Calculated properties

With optB88-vdW, we obtain for delafossite CuScO2 (space group R-3m) (+1.5% (11-20) biaxial strain, out-of-plane dimension fixed) (remark: without LO-TO splitting) a maximum zone-center phonon frequency (no LO-TO splitting) of 645 cm^-1. Calculations on ordered Ba0.5Sr0.5PbBr4 (space group P-1) with DFT (LDA) yield a volume of 34.4 Å^3/atom. Calculations on Ni2PtY3 (space group P4/mmm) with DFT (r2SCAN) (remark: without LO-TO splitting) yield a maximum zone-center phonon frequency (no LO-TO splitting) of 189 cm^-1. Calculations on Sb2S2Se (space group R-3m) (external pressure of 1 GPa) with HSE06+D3 yield a volume change of -3.402 %. With DFT (r2SCAN), we obtain for ordered Cd0.25Zn0.75Te (space group P-43m) (using the PbZn3Te4 cell parameters) a ⟨dNN⟩ of 2.763 Å and a ⟨d⟩ from the Cd site to its 4 NNs of 2.882 Å. With HSEsol, we obtain for PtSn2S4Se2 (space group P3m1) (using the Ti2PtS4Se2 cell parameters) a calculated min. direct gap of 1.840 eV. Calculations on HgPb2Se2Te (space group P-3m1) with r²SCAN-L yield a calculated Eg of 0.28 eV. Calculations on Sr2SnO2SeS (space group Cm) with DFT (r2SCAN) yield a mass density of 4.991 g/cm^3, a ⟨dNN⟩ of 2.320 Å, a cell length a of 12.16 Å, a cell length b of 3.891 Å, a lattice constant c of 7.172 Å and a β (conventional cell) of 121.1 degrees. Calculations on RbKBi2F8 (space group C2/m) with AM05 (remark: doubtful: it includes the strain energy of another functional's geometry) yield a formation energy per atom of -2.55 eV/atom. Calculations on VNb2TaC4 (space group P3m1) (using the TaNb2SiC4 cell parameters) with DFT (r2SCAN) yield a ⟨dNN⟩ of 2.032 Å and a ⟨d⟩ from the V site to its 4 NNs of 1.974 Å. With hybrid DFT (HSE06), we obtain for triiron aluminide (Fe3Al) (space group Fm-3m) (+3.6% (111) biaxial strain, out-of-plane dimension fixed) (remark: without LO-TO splitting) a maximum zone-center phonon frequency (no LO-TO splitting) of 316 cm^-1. With DFT (r2SCAN), we obtain for RhIrBaO6 (space group P312) a lowest zone-center optical phonon frequency (negative if imaginary) of 84.88 cm^-1. Calculations on HP1-silicon disulfide (+0.8% [010] uniaxial strain) with HSE06+D3 yield a calculated min. direct gap of 4.556 eV. Calculations on NiRuW2 (space group Pmm2) (under uniaxial strain of +2% in the [001] direction, other dimensions fixed) with AM05 yield an average Fermi velocity of 3.424 10⁵ m/s, an elastic strain energy of 7.585 meV/atom and a longitudinal stress in uniaxial tension (+) or compression (−) of 8.881 GPa. With rSCAN, we obtain for MoSi2-type AlAu2 ((001) plane strained biaxially by +0.5%) an electronic density of states near the Fermi level (within about 0.2 eV) of 0.231 states/eV per atom and an average Fermi velocity of 12.14 10⁵ m/s. With hybrid DFT (HSE06), we obtain for LaAuSn (space group P63mc) a lowest zone-center optical phonon frequency (negative if imaginary) of 53.76 cm^-1. Calculations on GaAl3N4 (space group C2/m) (-2% biaxial strain in the (001) plane) with HSE12 yield a calculated Eg of 5.04 eV. As measured, Al0.75Ga0.25N (alloy, wurtzite, P63mc) has a band gap of 5.25 eV (film, 300 K, deep-UV photoluminescence). With MACE-MPA-0+D3(BJ) (machine-learned potential), we obtain for VTlCs2Se4 (space group I-42m) (-0.75% [110] uniaxial strain) a lowest zone-center optical phonon frequency (negative if imaginary) of 26.18 cm^-1. Calculations on AlB2-type titanium diboride (space group P6/mmm) with N12 (remark: doubtful) yield a Drude plasma energy ħω_p along the c axis of 3.280 eV. Calculations on CaAs2S4 (space group R-3m) with rev-vdW-DF2 yield a compression modulus of 42 GPa. Calculations on NiPt3 (space group R-3m) with DFT (r2SCAN) (remark: doubtful) yield a volume of 14.4 Å^3/atom. Calculations on SrZnO2 (space group R-3m) with DFT-PBEsol yield an electron effective mass of 0.52 m0. Calculations on ordered Hg0.5Mg0.5C2N2S2 (space group I-4) with DFT-PBEsol yield an electron effective mass of 2.05 m0. With HSE06+D3(BJ), we obtain for Pt3Se4Te2 (space group P3m1) (+0.8% uniaxial strain along [11-20]) a volume of 20.3 Å^3/atom. Calculations on Cd2HgBeS4 (space group Pmm2) with PET-OMat-S (machine-learned potential) yield a lowest zone-center optical phonon frequency (negative if imaginary) of 32.03 cm^-1. Calculations on Cs2VI3F (space group Immm) with MS1 yield a total magnetic moment per atom of 0.43 μB per atom. With HISS+SOC, we obtain for Zn2AuTi (space group P4/mmm) a calculated Eg of 0.00 eV. Calculations on lanthanum chromite (LaCrO3) (space group R-3c) with PBE0 (remark: not the ground state) yield a volume of 11.7 Å^3/atom. As measured, LaCrO3 (R-3c) has a volume of 11.79 Å³/atom (diffraction). Calculations on MgTi2Zr (space group P4mm) with DFT (LDA) yield an electronic density of states near the Fermi level (within about 0.2 eV) of 0.863 states/eV per atom. With rMGGAC, we obtain for ordered Mg0.25Hg0.75S0.25Se0.5Te0.25 (space group Cm) ((100) plane strained biaxially by -2.4%) a calculated Eg of 1.17 eV. With DFT-PBEsol, we obtain for Zn4CdMgSe4STe (space group P1) a compression modulus of 58 GPa. With HISS, we obtain for ordered In0.6Al0.4P0.6Sb0.4 (space group R3m) (using the In3Al2As3Sb2 cell parameters) a calculated Eg of 0.35 eV.